Relaxed structures from a DFT study of Se on N's site in Ta3N5 (Cmcm)

They can include metastable forms and reference structures, such as a clean host or a free molecule. Learned potentials proposed many of the starting structures, and made any amorphous part.

A periodic cell (N49SeTa30, charge +1), relaxed in r2SCAN with forces of up to 0.28 eV/Å left:
80
Lattice="0 -10.2616 0 0 0 10.2984 -9.6807 -5.1308 0" pbc="T T T"
Ta -9.677 -6.49 0.542
Ta -7.725 -11.657 0.569
Ta -3.879 -11.59 0.584
Ta -5.795 -6.462 0.584
Ta -1.944 -6.521 0.571
N -5.819 -12.249 0.717
N -3.859 -7.119 0.718
N -7.71 -7.099 0.788
N 0.001 -7.099 0.756
N -1.971 -1.973 0.79
N -7.436 -9.817 1.17
N -3.85 -9.759 1.219
N -0.001 -9.79 1.219
N -2.229 -4.686 1.174
N -5.826 -4.631 1.218
Ta -5.909 -13.386 2.572
N -7.774 -12.664 2.573
Ta -7.313 -8.45 2.564
Ta -0.007 -8.255 2.572
Ta -3.782 -8.249 2.572
N -5.647 -7.466 2.573
N -1.91 -7.534 2.572
Ta -2.385 -3.321 2.573
Se 0 -3.02 2.57
N -4.045 -2.336 2.572
N -9.678 -14.923 3.929
N -3.862 -9.76 3.927
N -5.799 -4.63 3.928
N -7.46 -9.812 3.974
N -2.221 -4.685 3.972
N -5.823 -12.248 4.428
N -7.711 -7.096 4.36
N -3.859 -7.122 4.427
N -0.001 -7.099 4.389
N -1.974 -1.977 4.354
Ta -7.731 -11.652 4.576
Ta -3.884 -11.589 4.563
Ta -9.678 -6.493 4.606
Ta -5.799 -6.462 4.562
Ta -1.946 -6.519 4.578
Ta -7.718 -8.865 5.779
Ta -3.868 -8.854 5.777
Ta 0 -8.87 5.761
Ta -5.808 -3.726 5.779
Ta -1.962 -3.731 5.779
N -7.751 -13.403 5.917
N -9.678 -8.293 5.906
N -5.792 -8.273 5.943
N -1.922 -8.273 5.921
N -3.883 -3.142 5.945
N -7.82 -10.722 6.383
N -3.874 -10.716 6.38
N -5.814 -5.586 6.381
N -1.856 -5.591 6.382
N 0 -0.477 6.391
N -9.675 -12.981 7.723
N -5.824 -12.919 7.724
Ta -3.878 -12.253 7.724
Ta -7.76 -12.247 7.721
N -7.737 -7.829 7.725
N -3.848 -7.784 7.723
Ta -9.669 -7.161 7.722
Ta -5.777 -7.123 7.724
Ta -1.896 -7.114 7.724
N -1.937 -2.696 7.723
N -7.831 -10.723 9.061
N -3.887 -10.716 9.062
N -9.678 -5.609 9.053
N -5.79 -5.585 9.062
N -1.849 -5.589 9.062
N -7.753 -13.404 9.53
N -9.679 -8.292 9.543
N -5.794 -8.273 9.504
N -1.924 -8.275 9.527
N -3.882 -3.142 9.504
Ta -7.721 -8.865 9.658
Ta -3.871 -8.854 9.665
Ta -0.003 -8.87 9.682
Ta -5.811 -3.724 9.663
Ta -1.962 -3.731 9.664

A periodic cell (N49SeTa30, charge +1), relaxed in r2SCAN with forces of up to 0.25 eV/Å left:
80
Lattice="0 -10.2616 0 0 0 10.2984 -9.6807 -5.1308 0" pbc="T T T"
Ta -0.046 -1.66 0.487
Ta -7.757 -11.648 0.61
Ta -3.903 -11.639 0.618
Ta -5.79 -6.522 0.596
Ta -1.938 -6.526 0.623
N -5.825 -12.242 0.745
N -7.695 -7.243 0.699
N -3.869 -7.13 0.75
N -1.97 -1.992 0.747
N -0.017 -7.19 0.767
N -7.765 -9.818 1.222
N -3.887 -9.788 1.227
N -5.757 -4.655 1.204
N -1.948 -4.668 1.21
Se -8.751 -4.776 1.44
Ta -7.758 -8.264 2.549
N -0.022 -2.503 2.539
Ta -5.822 -13.344 2.579
N -7.73 -12.541 2.623
Ta -3.911 -8.239 2.582
N -5.813 -7.56 2.572
N -1.97 -7.51 2.608
Ta -1.965 -3.138 2.584
N -3.891 -2.424 2.569
Ta -0.053 -8.055 2.742
N -3.869 -9.762 3.924
N -7.719 -9.748 3.931
N -5.833 -4.624 3.907
N -1.988 -4.644 3.931
N -0.183 -9.705 3.959
N -7.779 -7.052 4.338
N -5.789 -12.217 4.4
N -3.907 -7.087 4.395
N -1.939 -1.966 4.366
Ta -7.701 -11.59 4.536
Ta -3.865 -11.613 4.528
N -0.011 -7.015 4.457
Ta -5.847 -6.471 4.511
Ta -0.024 -1.332 4.511
Ta -2.009 -6.47 4.574
Ta -7.75 -8.871 5.765
Ta -3.89 -8.878 5.767
Ta -0.009 -8.863 5.795
Ta -5.805 -3.746 5.762
Ta -1.945 -3.745 5.773
N -7.746 -13.398 5.893
N -5.822 -8.271 5.896
N -1.949 -8.268 5.919
N -3.865 -3.148 5.896
N -0.008 -3.123 5.882
N -7.723 -10.7 6.387
N -3.866 -10.731 6.368
N -9.633 -5.599 6.364
N -5.824 -5.599 6.358
N -1.952 -5.591 6.4
N -9.675 -12.985 7.736
N -5.786 -12.945 7.687
Ta -7.694 -12.269 7.704
Ta -3.858 -12.267 7.708
N -7.756 -7.805 7.725
N -3.875 -7.82 7.714
Ta -1.962 -7.157 7.723
Ta -5.811 -7.139 7.702
N -1.933 -2.712 7.719
Ta -0.001 -1.999 7.676
N -7.725 -10.769 9.068
N -3.863 -10.758 9.072
N -5.816 -5.629 9.061
N -1.961 -5.644 9.075
N -0.146 -0.513 9.108
N -7.709 -13.403 9.456
N -5.783 -8.325 9.49
N -1.925 -8.316 9.53
N -3.883 -3.171 9.516
N -0.006 -3.222 9.508
Ta -9.665 -14.004 9.569
Ta -7.696 -8.922 9.658
Ta -3.867 -8.914 9.678
Ta -5.813 -3.78 9.668
Ta -2.003 -3.809 9.653

A periodic cell (N49SeTa30, charge +3), relaxed in r2SCAN with forces of up to 0.20 eV/Å left:
80
Lattice="0 -10.2616 0 0 0 10.2984 -9.6807 -5.1308 0" pbc="T T T"
Ta -0.036 -1.682 0.519
Ta -7.733 -11.665 0.608
Ta -3.898 -11.628 0.622
Ta -5.799 -6.51 0.599
Ta -1.964 -6.54 0.602
N -5.825 -12.242 0.734
N -0.014 -7.298 0.713
N -7.715 -7.165 0.715
N -3.875 -7.117 0.741
N -1.971 -1.974 0.769
N -7.767 -9.808 1.199
N -3.893 -9.777 1.218
N -1.947 -4.681 1.195
N -5.838 -4.646 1.209
Se -8.624 -5.021 2.192
N -0.019 -2.594 2.548
Ta -5.818 -13.336 2.579
N -7.73 -12.473 2.6
Ta -7.742 -8.307 2.557
Ta -3.916 -8.238 2.573
N -5.817 -7.559 2.564
N -1.97 -7.488 2.587
Ta -1.98 -3.158 2.574
N -3.908 -2.434 2.564
Ta -0.03 -7.974 2.688
N -0.093 -9.746 3.759
N -7.704 -9.756 3.945
N -3.872 -9.767 3.914
N -5.822 -4.627 3.912
N -2 -4.643 3.934
N -1.948 -1.975 4.349
N -5.795 -12.223 4.404
N -7.769 -7.095 4.367
N -3.912 -7.097 4.391
N -0.016 -7.031 4.443
Ta -7.691 -11.59 4.544
Ta -3.868 -11.613 4.522
Ta -5.839 -6.48 4.519
Ta -0.011 -1.452 4.54
Ta -2.023 -6.47 4.552
Ta -7.742 -8.871 5.783
Ta -3.901 -8.89 5.754
Ta -0.005 -8.824 5.784
Ta -5.802 -3.754 5.754
Ta -1.97 -3.743 5.77
N -7.75 -13.403 5.893
N -5.83 -8.282 5.908
N -1.943 -8.284 5.889
N -3.869 -3.151 5.913
N -0.018 -3.081 5.885
N -0.015 -0.438 6.32
N -7.739 -10.709 6.394
N -3.869 -10.733 6.361
N -5.842 -5.601 6.356
N -1.974 -5.59 6.384
N -5.793 -12.932 7.706
Ta -7.657 -12.252 7.7
Ta -3.849 -12.251 7.718
N -0.005 -7.869 7.675
N -7.786 -7.786 7.724
N -3.897 -7.805 7.696
Ta -5.829 -7.123 7.706
Ta -2.027 -7.132 7.694
N -1.915 -2.671 7.727
Ta -0.006 -1.937 7.689
N -7.725 -10.764 9.057
N -3.873 -10.752 9.073
N -5.788 -5.62 9.061
N -1.949 -5.637 9.054
N -0.031 -0.454 9.24
Ta -0.01 -8.778 9.44
N -7.74 -13.44 9.502
N -5.807 -8.309 9.497
N -1.958 -8.302 9.497
N -3.882 -3.174 9.519
N -0.012 -3.183 9.531
Ta -7.705 -8.925 9.653
Ta -3.892 -8.909 9.674
Ta -5.811 -3.78 9.669
Ta -2.007 -3.811 9.653

A periodic cell (N49SeTa30, charge +2, atomic moments summing to 0.7 μB), relaxed in r2SCAN with forces of up to 0.25 eV/Å left:
80
Lattice="0 -10.2616 0 0 0 10.2984 -9.6807 -5.1308 0" pbc="T T T"
Ta -0.04 -1.689 0.474
Ta -7.74 -11.654 0.621
Ta -3.896 -11.635 0.619
Ta -5.784 -6.528 0.592
Ta -1.944 -6.528 0.619
N -5.817 -12.247 0.743
N -7.692 -7.243 0.688
N -3.867 -7.13 0.744
N -1.963 -1.986 0.745
N -0.012 -7.225 0.75
N -7.764 -9.819 1.215
N -3.884 -9.786 1.224
N -5.764 -4.661 1.209
N -1.94 -4.668 1.202
Se -8.668 -4.845 1.648
Ta -7.743 -8.278 2.546
N -0.013 -2.507 2.538
N -7.718 -12.517 2.619
Ta -3.909 -8.238 2.578
N -5.811 -7.562 2.568
N -1.968 -7.494 2.6
Ta -5.809 -3.079 2.583
Ta -1.967 -3.14 2.581
N -3.887 -2.425 2.567
Ta -0.042 -8.011 2.726
N -7.712 -9.752 3.935
N -3.861 -9.762 3.921
N -0.149 -9.705 3.889
N -5.83 -4.622 3.91
N -1.989 -4.638 3.93
N -7.771 -7.064 4.338
N -5.783 -12.219 4.402
N -3.906 -7.088 4.393
N -1.935 -1.968 4.359
Ta -7.689 -11.591 4.54
Ta -3.858 -11.61 4.528
N -0.009 -7.009 4.451
Ta -5.841 -6.473 4.511
Ta -0.01 -1.363 4.493
Ta -2.014 -6.465 4.57
Ta -7.742 -8.874 5.769
Ta -3.887 -8.881 5.761
Ta -0.004 -8.854 5.78
Ta -5.804 -3.748 5.762
Ta -1.947 -3.738 5.772
N -7.747 -13.396 5.894
N -5.82 -8.275 5.896
N -1.94 -8.269 5.907
N -3.865 -3.149 5.905
N -0.004 -3.102 5.875
N -9.654 -5.585 6.34
N -7.718 -10.708 6.396
N -3.862 -10.73 6.367
N -5.832 -5.6 6.356
N -1.95 -5.587 6.397
N -9.674 -13.007 7.727
N -5.793 -12.946 7.706
Ta -7.679 -12.266 7.709
Ta -3.852 -12.262 7.709
N -7.76 -7.803 7.722
N -3.874 -7.815 7.706
Ta -9.677 -7.108 7.661
Ta -5.811 -7.135 7.699
Ta -1.982 -7.149 7.713
N -1.922 -2.69 7.718
N -7.723 -10.785 9.072
N -3.862 -10.759 9.072
N -5.796 -5.632 9.061
N -1.951 -5.645 9.066
N -0.08 -0.493 9.152
Ta -9.676 -13.963 9.521
N -7.725 -13.449 9.506
N -5.785 -8.328 9.483
N -1.934 -8.312 9.524
N -3.877 -3.177 9.514
N -0.003 -3.22 9.497
Ta -7.691 -8.928 9.647
Ta -2.001 -3.814 9.647
Ta -3.872 -8.916 9.675
Ta -5.799 -3.789 9.677

A periodic cell (N49SeTa30, charge +5), relaxed in r2SCAN with forces of up to 0.16 eV/Å left:
80
Lattice="0 -10.2616 0 0 0 10.2984 -9.6807 -5.1308 0" pbc="T T T"
Ta -0.106 -1.644 0.442
Ta -5.668 -6.597 0.496
Ta -7.746 -11.697 0.642
Ta -3.917 -11.626 0.63
Ta -1.894 -6.534 0.628
N -5.833 -12.288 0.75
N -0.002 -7.376 0.762
N -3.82 -7.083 0.769
N -7.733 -6.941 0.833
N -1.992 -1.96 0.753
N -7.791 -9.765 1.176
N -3.891 -9.769 1.212
N -1.879 -4.664 1.214
N -6.227 -4.648 1.179
Se -7.847 -5.259 1.807
N -0.001 -2.392 2.533
N -7.748 -12.656 2.595
Ta -7.733 -8.29 2.623
Ta -3.893 -8.262 2.601
N -5.814 -7.578 2.555
N -1.964 -7.521 2.61
Ta -1.952 -3.13 2.589
N -3.87 -2.437 2.57
Ta -5.782 -13.305 2.656
Ta -0.047 -8.092 2.776
N -0.066 -9.745 3.833
N -7.73 -9.767 3.936
N -3.859 -9.769 3.932
N -5.751 -4.625 3.896
N -1.972 -4.626 3.937
N -5.795 -12.203 4.387
N -7.767 -7.128 4.411
N -3.912 -7.093 4.397
N -0.018 -7.026 4.41
N -1.931 -1.966 4.375
Ta -3.841 -11.609 4.546
Ta -5.825 -6.498 4.508
Ta -2.024 -6.461 4.546
Ta -0.016 -1.383 4.492
Ta -7.707 -11.587 4.557
Ta -3.89 -8.887 5.772
Ta -0.023 -8.863 5.76
Ta -7.75 -8.845 5.8
Ta -5.804 -3.757 5.751
Ta -1.957 -3.741 5.777
N -7.754 -13.414 5.887
N -5.82 -8.268 5.913
N -1.95 -8.268 5.903
N -3.874 -3.141 5.92
N -0.016 -3.102 5.917
N -5.872 -5.598 6.348
N -0.007 -0.444 6.345
N -7.736 -10.721 6.372
N -3.858 -10.735 6.377
N -1.997 -5.586 6.384
Ta -9.68 -7.078 7.645
N -5.803 -12.972 7.715
Ta -7.699 -12.265 7.662
Ta -3.831 -12.255 7.71
N -7.766 -7.787 7.729
N -3.91 -7.817 7.724
N -0.017 -7.83 7.68
Ta -5.82 -7.098 7.676
Ta -2.029 -7.121 7.689
N -1.919 -2.671 7.758
N -7.734 -10.772 9.047
N -3.923 -10.753 9.074
N -5.632 -5.591 9.069
N -1.916 -5.642 9.077
N -0.065 -0.426 9.208
Ta -0.021 -8.76 9.428
N -7.754 -13.375 9.487
N -1.964 -8.302 9.51
Ta -7.724 -8.999 9.623
N -9.67 -8.294 9.567
N -5.836 -8.247 9.584
Ta -5.825 -3.714 9.56
N -3.89 -3.176 9.552
Ta -3.869 -8.925 9.663
Ta -2.012 -3.821 9.661

A periodic cell (N49SeTa30, charge +4, atomic moments summing to 0.7 μB), relaxed in r2SCAN with forces of up to 0.15 eV/Å left:
80
Lattice="0 -10.2616 0 0 0 10.2984 -9.6807 -5.1308 0" pbc="T T T"
Ta -5.771 -6.609 0.532
Ta -0.02 -1.662 0.48
Ta -7.738 -11.683 0.621
Ta -3.89 -11.638 0.631
Ta -1.923 -6.542 0.625
N -5.82 -12.307 0.739
N 0 -7.353 0.743
N -7.712 -7.215 0.704
N -3.858 -7.087 0.768
N -1.957 -1.964 0.759
N -7.772 -9.817 1.205
N -3.895 -9.779 1.218
N -6.335 -4.663 1.175
N -1.898 -4.674 1.216
Se -8.029 -5.006 1.947
N 0 -2.435 2.548
Ta -5.795 -13.302 2.648
N -7.73 -12.524 2.609
Ta -7.739 -8.28 2.579
Ta -3.895 -8.245 2.59
N -5.818 -7.552 2.562
N -1.951 -7.531 2.596
Ta -1.95 -3.132 2.583
N -3.881 -2.449 2.565
Ta -0.017 -8.085 2.736
N -0.105 -9.745 3.838
N -3.863 -9.768 3.925
N -7.716 -9.748 3.936
N -5.737 -4.623 3.897
N -1.964 -4.631 3.934
N -5.793 -12.208 4.394
N -7.762 -7.102 4.394
N -3.901 -7.093 4.388
N -0.009 -7.032 4.409
N -1.935 -1.968 4.367
Ta -3.846 -11.604 4.546
Ta -5.825 -6.492 4.515
Ta -2.008 -6.466 4.545
Ta -0.011 -1.386 4.509
Ta -7.708 -11.569 4.554
Ta -3.885 -8.886 5.765
Ta -0.019 -8.857 5.751
Ta -7.745 -8.841 5.787
Ta -5.802 -3.749 5.753
Ta -1.954 -3.739 5.774
N -7.75 -13.404 5.888
N -5.815 -8.263 5.909
N -1.945 -8.27 5.899
N -3.87 -3.145 5.921
N -0.012 -3.093 5.911
N -7.743 -10.703 6.384
N -3.864 -10.735 6.375
N -9.676 -5.572 6.351
N -5.865 -5.592 6.354
N -1.979 -5.587 6.38
N -5.801 -12.97 7.721
Ta -7.696 -12.256 7.677
Ta -3.831 -12.261 7.72
N -7.762 -7.782 7.732
N -3.894 -7.814 7.711
N -0.015 -7.834 7.68
Ta -9.676 -7.08 7.666
Ta -5.806 -7.103 7.688
Ta -2.017 -7.12 7.694
N -1.918 -2.671 7.746
N -7.726 -10.774 9.06
N -3.887 -10.759 9.077
N -5.651 -5.608 9.088
N -1.93 -5.638 9.076
N -0.038 -0.443 9.228
Ta -0.011 -8.769 9.431
N -7.755 -13.408 9.464
N -5.801 -8.277 9.535
N -1.959 -8.299 9.512
N -3.887 -3.185 9.546
N -0.003 -3.177 9.542
Ta -7.712 -8.952 9.647
Ta -5.836 -3.731 9.577
Ta -3.865 -8.927 9.671
Ta -2.004 -3.813 9.67

A periodic cell (N49SeTa30, charge +1), relaxed in r2SCAN with forces of up to 0.16 eV/Å left:
80
Lattice="0 -10.2616 0 0 0 10.2984 -9.6807 -5.1308 0" pbc="T T T"
Ta -7.448 -11.528 0.512
Ta -2.227 -6.402 0.527
Ta -3.812 -11.615 0.607
Ta -5.866 -6.484 0.597
N -7.763 -7.095 0.744
Ta -9.679 -6.503 0.656
N -5.693 -12.279 0.781
N -3.987 -7.146 0.767
N -1.92 -1.97 0.753
N -9.676 -14.824 1.155
N -3.856 -9.78 1.201
N -7.31 -9.699 1.166
N -5.822 -4.649 1.199
N -2.391 -4.568 1.165
Se -9.672 -11.196 1.455
N 0.001 -2.452 2.547
N -7.709 -12.84 2.592
Ta -7.698 -8.271 2.559
Ta -3.884 -8.293 2.585
N -1.973 -7.701 2.569
N -5.825 -7.523 2.59
Ta -5.812 -3.165 2.588
Ta -1.986 -3.133 2.572
N -3.854 -2.378 2.598
Ta -0.011 -8.36 2.656
N -7.768 -9.823 3.889
N -3.897 -9.809 3.926
N -5.774 -4.682 3.926
N -1.904 -4.691 3.888
N -9.674 -14.971 3.963
N -5.808 -12.262 4.399
N -0.005 -7.167 4.442
N -7.745 -7.147 4.398
N -3.872 -7.132 4.395
N -1.933 -2.018 4.398
Ta -7.744 -11.691 4.504
Ta -3.875 -11.665 4.513
Ta -9.673 -6.575 4.545
Ta -5.799 -6.531 4.517
Ta -1.934 -6.55 4.508
Ta -7.734 -8.931 5.728
Ta -1.945 -3.794 5.739
Ta -3.87 -8.926 5.76
Ta -0.004 -8.935 5.79
Ta -5.808 -3.791 5.763
N -7.745 -13.459 5.918
N -9.676 -8.338 5.91
N -5.804 -8.322 5.915
N -1.933 -8.329 5.926
N -3.872 -3.188 5.907
N -7.735 -10.778 6.345
N -1.951 -5.645 6.344
N -3.876 -10.762 6.37
N -5.805 -5.634 6.368
N -0.003 -0.534 6.387
N -9.677 -12.969 7.715
N -5.827 -12.973 7.713
Ta -7.733 -12.276 7.689
Ta -3.87 -12.291 7.693
N -7.737 -7.851 7.712
N -3.848 -7.836 7.723
Ta -9.675 -7.198 7.698
Ta -5.79 -7.162 7.69
Ta -1.927 -7.143 7.697
N -1.94 -2.721 7.706
N -7.664 -10.697 9.027
N -5.858 -5.606 9.049
N -1.998 -5.572 9.034
N -0.008 -0.5 9.044
N -3.828 -10.737 9.052
N -5.779 -8.267 9.499
N -3.904 -3.133 9.489
N -7.783 -13.339 9.604
Ta -0.003 -8.961 9.571
Ta -7.709 -8.828 9.639
N -1.892 -8.211 9.611
N -0.003 -3.13 9.573
Ta -3.869 -8.898 9.651
Ta -5.821 -3.768 9.655
Ta -1.988 -3.707 9.66

A periodic cell (N49SeTa30, charge -1), relaxed in r2SCAN with forces of up to 0.36 eV/Å left:
80
Lattice="0 -10.2616 0 0 0 10.2984 -9.6807 -5.1308 0" pbc="T T T"
Ta -7.683 -11.641 0.598
Ta -3.855 -11.627 0.59
Ta -1.962 -6.556 0.586
Ta -5.813 -6.494 0.591
Ta 0 -1.37 0.62
N -7.746 -7.1 0.73
N -3.901 -7.107 0.749
N -1.935 -1.982 0.735
N -5.774 -12.231 0.77
N -7.302 -9.721 1.147
N -2.4 -4.601 1.137
N -9.653 -14.918 1.222
N -3.872 -9.788 1.205
N -5.794 -4.65 1.2
Se -0.009 -5.626 1.788
N -7.717 -12.827 2.546
Ta -7.701 -8.279 2.514
Ta -0.006 -8.259 2.536
N -1.964 -7.718 2.538
Ta -1.976 -3.177 2.52
Ta -3.88 -8.273 2.551
N -9.679 -7.557 2.564
N -5.818 -7.521 2.569
Ta -5.805 -3.143 2.555
N -3.856 -2.397 2.579
N -7.698 -9.815 3.913
N -3.893 -9.804 3.915
N -0.002 -9.801 3.918
N -5.789 -4.673 3.914
N -1.992 -4.69 3.917
N -5.814 -12.26 4.377
N -7.739 -7.143 4.385
N -3.867 -7.129 4.374
N -0.001 -7.142 4.436
N -1.938 -2.018 4.388
Ta -7.748 -11.667 4.536
Ta -3.868 -11.66 4.5
Ta -9.678 -6.542 4.478
Ta -5.804 -6.524 4.511
Ta -1.93 -6.538 4.547
Ta 0 -8.954 5.747
Ta -7.737 -8.908 5.733
Ta -3.865 -8.919 5.746
Ta -5.816 -3.781 5.747
Ta -1.944 -3.772 5.739
N -7.747 -13.457 5.913
N -9.678 -8.334 5.902
N -5.795 -8.31 5.908
N -1.93 -8.33 5.915
N -3.882 -3.178 5.907
N -7.741 -10.77 6.362
N -3.876 -10.757 6.359
N -9.674 -5.664 6.363
N -5.799 -5.626 6.358
N -1.939 -5.642 6.362
N -9.676 -13.011 7.73
N -5.834 -12.957 7.715
Ta -7.755 -12.28 7.716
Ta -3.868 -12.286 7.695
N -7.734 -7.847 7.707
N -3.847 -7.821 7.715
Ta -9.678 -7.196 7.714
Ta -5.79 -7.159 7.696
Ta -1.907 -7.154 7.72
N -1.946 -2.71 7.697
N -3.863 -10.736 9.048
N -5.836 -5.601 9.045
N -7.826 -10.758 9.071
N -1.835 -5.64 9.068
N -0.028 -0.521 9.063
N -5.781 -8.266 9.493
N -0.003 -3.214 9.547
N -3.905 -3.143 9.485
N -7.772 -13.394 9.587
Ta 0 -8.93 9.633
N -1.913 -8.269 9.584
Ta -7.726 -8.892 9.664
Ta -3.882 -8.885 9.666
Ta -5.816 -3.757 9.659
Ta -1.984 -3.781 9.688

A periodic cell (N49SeTa30, atomic moments summing to 0.7 μB), relaxed in r2SCAN with forces of up to 0.24 eV/Å left:
80
Lattice="0 -10.2616 0 0 0 10.2984 -9.6807 -5.1308 0" pbc="T T T"
Ta -7.581 -11.597 0.582
Ta -3.835 -11.621 0.594
Ta -5.837 -6.492 0.592
Ta -2.07 -6.504 0.575
Ta 0 -1.373 0.642
N -7.754 -7.095 0.741
N -1.928 -1.976 0.745
N -5.738 -12.242 0.773
N -3.937 -7.115 0.758
N -2.415 -4.591 1.139
N -9.659 -14.863 1.177
N -3.866 -9.784 1.201
N -7.282 -9.71 1.15
N -5.798 -4.649 1.195
Se -0.001 -5.762 1.716
N -7.713 -12.834 2.538
Ta -7.695 -8.277 2.531
N -1.965 -7.719 2.529
Ta -1.988 -3.166 2.537
Ta -3.884 -8.286 2.563
Ta -0.006 -8.303 2.597
N -5.821 -7.523 2.579
Ta -5.805 -3.159 2.566
N -3.858 -2.392 2.588
N 0.001 -2.435 2.556
N -7.727 -9.819 3.902
N -3.894 -9.806 3.918
N 0 -9.812 3.932
N -5.785 -4.677 3.919
N -1.953 -4.692 3.902
N -5.816 -12.263 4.383
N -0.001 -7.154 4.443
N -7.74 -7.144 4.388
N -3.863 -7.131 4.378
N -1.939 -2.019 4.389
Ta -7.746 -11.672 4.535
Ta -3.874 -11.661 4.505
Ta -9.678 -6.559 4.5
Ta -5.799 -6.528 4.515
Ta -1.932 -6.54 4.543
Ta -7.733 -8.913 5.73
Ta -1.948 -3.776 5.737
Ta -3.865 -8.922 5.751
Ta 0 -8.946 5.768
Ta -5.816 -3.786 5.753
N -7.746 -13.458 5.919
N -9.678 -8.332 5.897
N -5.796 -8.312 5.907
N -1.93 -8.329 5.92
N -3.881 -3.181 5.905
N -7.735 -10.772 6.356
N -3.878 -10.76 6.362
N -9.678 -5.666 6.37
N -5.8 -5.631 6.362
N -1.949 -5.642 6.355
N -9.676 -12.997 7.723
N -5.833 -12.959 7.717
Ta -7.746 -12.275 7.715
Ta -3.868 -12.289 7.694
N -7.736 -7.856 7.706
N -3.847 -7.824 7.718
Ta -9.677 -7.206 7.702
Ta -5.791 -7.161 7.696
Ta -1.916 -7.148 7.716
N -1.944 -2.721 7.696
N -3.845 -10.735 9.047
N -5.856 -5.602 9.044
N -0.024 -0.519 9.047
N -7.785 -10.735 9.06
N -1.876 -5.615 9.058
N -5.781 -8.265 9.494
N -3.905 -3.14 9.483
N -7.782 -13.371 9.602
Ta -0.002 -8.961 9.585
N -1.901 -8.25 9.595
N -0.002 -3.167 9.563
Ta -7.719 -8.872 9.657
Ta -3.876 -8.889 9.656
Ta -5.82 -3.761 9.654
Ta -1.987 -3.758 9.678

A periodic cell (N49SeTa30, charge +3), relaxed in r2SCAN with forces of up to 0.21 eV/Å left:
80
Lattice="0 -10.2616 0 0 0 10.2984 -9.6807 -5.1308 0" pbc="T T T"
Ta -2.159 -6.635 0.524
Ta -3.8 -11.644 0.605
Ta -7.485 -11.519 0.597
Ta -5.88 -6.465 0.596
N -5.714 -12.227 0.749
N -7.767 -7.085 0.747
N -3.963 -7.074 0.743
Ta -0.006 -1.394 0.651
N -1.925 -2.067 0.757
N -0.013 -9.699 1.135
N -3.881 -9.789 1.179
N -7.258 -9.674 1.159
N -1.657 -4.722 1.206
N -5.865 -4.624 1.201
Se -0.092 -5.699 1.728
N -7.855 -12.647 2.398
N -1.991 -7.77 2.506
Ta -3.916 -8.334 2.592
Ta -7.678 -8.245 2.557
N -9.667 -7.553 2.56
N -5.811 -7.494 2.572
Ta -5.846 -3.125 2.567
Ta -1.952 -3.125 2.621
N -3.883 -2.51 2.569
Ta -0.077 -8.392 2.661
N -9.653 -14.956 3.944
N -7.755 -9.795 3.895
N -3.926 -9.832 3.92
N -1.984 -4.696 3.904
N -5.845 -4.649 3.911
N -5.862 -12.251 4.343
N -3.866 -7.152 4.379
N -0.021 -7.171 4.44
N -7.728 -7.123 4.393
N -1.947 -2.01 4.371
Ta -3.912 -11.681 4.526
Ta -9.663 -6.567 4.539
Ta -1.952 -6.55 4.55
Ta -5.794 -6.506 4.513
Ta -7.787 -11.639 4.554
Ta -7.718 -8.898 5.729
Ta -1.952 -3.786 5.739
Ta -3.871 -8.934 5.759
Ta 0.001 -8.918 5.804
Ta -5.833 -3.78 5.751
N -7.753 -13.429 5.938
N -5.789 -8.299 5.912
N -1.941 -8.331 5.92
N -3.887 -3.184 5.901
N 0 -3.193 5.884
N -3.884 -10.788 6.358
N -7.744 -10.75 6.354
N -5.776 -5.616 6.358
N -1.932 -5.645 6.353
N -0.019 -0.529 6.366
N -5.829 -12.942 7.743
Ta -7.755 -12.25 7.729
Ta -3.889 -12.311 7.701
N -3.838 -7.868 7.731
N -7.721 -7.835 7.701
N -0.009 -7.848 7.716
Ta -9.652 -7.204 7.682
Ta -5.779 -7.147 7.689
Ta -1.937 -7.139 7.693
N -1.931 -2.784 7.719
N -3.805 -10.772 9.046
N -9.66 -5.668 9.029
N -5.87 -5.592 9.045
N -7.818 -10.702 9.061
N -2.081 -5.632 9.068
Ta -9.644 -14.139 9.541
N -9.661 -8.254 9.549
N -5.772 -8.259 9.5
N -3.869 -3.194 9.541
N -7.797 -13.331 9.613
Ta -3.898 -8.933 9.626
Ta -7.707 -8.842 9.637
N -1.866 -8.252 9.641
Ta -5.83 -3.762 9.65
Ta -1.937 -3.748 9.576
